Simulation summary

LaFeGa5 (P4/mmm, #123), keeping the ScFeGa5 lattice by r²SCAN -> mean density of states in a window of roughly ±0.2 eV centred on EF 0.435 states/eV per atom
ZrNb2N (P4/nmm, #129) by PET-OMAD-S (machine-learned potential) -> mean atomic volume 15.0 Å^3/atom
BaMnWO6 (P312), +1% uniaxial strain along [11-20] by PBEsol+DMFT -> max. long-lived d moment (PM state) 2.958 Bohr magnetons, largest instantaneous d-electron local moment 3.160 Bohr magnetons
AlBN2 (P-4m2, #115), (001) biaxial strain, ε = +2% by GGA-PBEsol (remark: without LO-TO splitting) -> highest phonon wavenumber at q = 0 (without LO–TO splitting) 1031 1/cm
MoFe2Rh (I4/mmm, #139) by r²SCAN (remark: doubtful) -> mean atomic volume 13.3 Å^3/atom
omega-zirconium (P6/mmm, #191) by HSE -> mean atomic volume 23.1 Å^3/atom; vs experiment: Zr (Im-3m): volume 23.72 Å³/atom (diffraction)
Sc3Al2N5 (C2/m) by PET-MAD-S 1.6 (machine-learned potential) -> softest optical mode frequency at q = 0 (negative if unstable) 120.9 1/cm
Sc3Zn2Sn (P4/mmm, #123) by TM (remark: doubtful: it includes the strain energy of another functional's geometry) -> E_form -0.47 eV atom⁻¹
La2AgCuSi2 (P-6m2, #187) by r²SCAN -> E_form -0.63 eV atom⁻¹
TiMnTe4 (P-3m1, #164), +0.75% [11-20]/[0001] shear strain by HSE03 -> largest atomic spin magnetic moment 3.954 Bohr magnetons
HfTi2MoN4 (P3m1, #156) by GGA-PBEsol -> E_form -1.42 eV atom⁻¹
Ti3Co2Cu3 (P-62m, #189) by PET-OMat-S (machine-learned potential) -> single-crystal elastic constant C44 47.95 GPa, Hill-averaged Poisson ratio 0.338, vL (polycrystal) 5.480 km s⁻¹, vt (polycrystal) 2.714 km s⁻¹, Debye temperature from elastic constants 381.1 K